Simulation summary

Mg3N2 (P63/mmc) by HSE06 => calculated VBM–CBM gap 2.5 eV; vs experiment: Mg3N2 (Ia-3): band gap 2.8 eV
Ga2Nb5TiC2 (#38), on the lattice of Zr5TiGa2C2 by PBEsol => ΘD (elastic) 389.2 K
C3H8ClNO4 (#14) by LDA (remark: doubtful) => hole conductivity effective mass (directional harmonic mean) 7.015 m_e
C4H16Cl4FeN2 (#14), at 0.5 GPa by LDA => total magnetic moment per atom 0.1 Bohr magnetons per atom
Cr2OTeCl2 (#59), at 1 GPa by HSE06 => largest local spin magnetic moment μ_spin 3.241 Bohr magnetons
Co2AgTi (#123) by LAK (remark: doubtful) => DOS near EF (about ±0.2 eV) 0.526 states/eV per atom, ⟨vF⟩ 3.356 10⁵ m/s, spin polarization near the Fermi level -0.58 %, largest local spin magnetic moment μ_spin 1.536 Bohr magnetons
HgBe2CdSe4 (#121) by PET-OMat-S (machine-learned potential) (remark: without LO-TO splitting) => top zone-centre optical mode 474 1/cm
Ga2Zn4N (#141) by PET-MAD-S 1.6 (machine-learned potential) => atomic volume 14 Å³ per atom